First-principles data

YTaRu₂Os₂Sn₂ (space group P4̄m2)
functional: DFT-r2SCAN
shear modulus: 113 GPa
Young's modulus: 286 GPa

potassium zinc tin germanide (K₄Zn₂Sn₁₂Ge₉) (space group P4₂/mmc), (111) slab
functional: DFT-r2SCAN
remark: may be polar
surface energy: 0.6 J/m2

Na₈Al₄Ta₃NbO₂₀ (space group P2₁/m)
functional: DFT-HSE06
calculated band gap: 3.8 eV

wolframite-type magnesium wolframate (space group P2/c)
functional: r2SCAN+U
bulk modulus: 150 GPa
experimental value: bulk modulus = 160 GPa (wolframite, powder, high-pressure x-ray diffraction)